Computed values

When the (001) surface of Sr2Pd (space group Pnma) (14.5 Å film) is calculated with DFT-r2SCAN, the density of states within about 0.4 eV of the Fermi energy is 0.564 states/eV per atom.
We ran DFT-r2SCAN on nickel substituting for copper in tetragonal SnHgCu₂S₄ (space group I4̄2m) (1 in 8) and found that its substitution energy E_sub is 0.54 eV.
We ran HISS on the (112̄0) face of trigonal NaKTeBr₆ (space group P312) (11.0 Å film) and found that its computed minimum direct band gap is 2.233 eV.
We ran OFR2 on germanium substituting for cadmium in B1 cadmium sulfide (1 in 27) (remark: doubtful: it includes the strain energy of another functional's geometry) and found that its substitution energy E_sub is 0.60 eV.
When the (110) face of monoclinic ZnCu₅Au₄ (space group C2/m) (11.2 Å film) is calculated with HSEsol (remark: doubtful: it includes the strain energy of another functional's geometry), the surface formation energy is 1.51 J/m2.
We ran DFT-HSE06 on a neutral Ir vacancy (site 2 of 3) in Sr2Ir5Ge4 (space group Fmmm) (33-atom cell) and found that its density of states within about 0.4 eV of the Fermi energy is 0.313 states/eV per atom.
When orthorhombic Ta₂LaN₄ (space group Cmcm) is calculated with BEEF-vdW, the density of states within about 0.4 eV of the Fermi energy is 0.177 states/eV per atom.
We ran DFT-r2SCAN on a neutral barium monovacancy in tetragonal TaYbBa₂O₆ (space group I4/mmm) (30-atom cell) (remark: doubtful: the cells may be in different spin or electronic states, so their differences needn't come from the stated change) and found that its computed maximum bandgap in the neighbourhood of the Fermi energy is 3.261 eV and its computed gap between the highest occupied and lowest unoccupied levels is 0.000 eV.
When a neutral Ru-on-Nb antisite in Nb2MoRu9 (space group P4/mmm) (48-atom cell, from the pure elements) is calculated with DFT-PBEsol, the energy of formation is 1.06 eV.
We ran DFT (LDA) on monoclinic WMoBi₄O₁₂ (space group Cm) (remark: doubtful) and found that its electron band mass is 4.03 m0.
When huntite-type Fe₃LaB₄O₁₂ is calculated with DFT-HSE06 (remark: not the ground state), the lattice constant a is 9.618 Å and the c-axis length is 7.685 Å. Experiment gives it a = 9.592, c = 7.597 Å (diffraction).
We ran MS0 on Al substituting for As in Pt5ZnAs (space group P4/mmm) (1 in 4) (remark: doubtful: it includes the strain energy of another functional's geometry) and found that its substitution energy E_sub is -0.74 eV.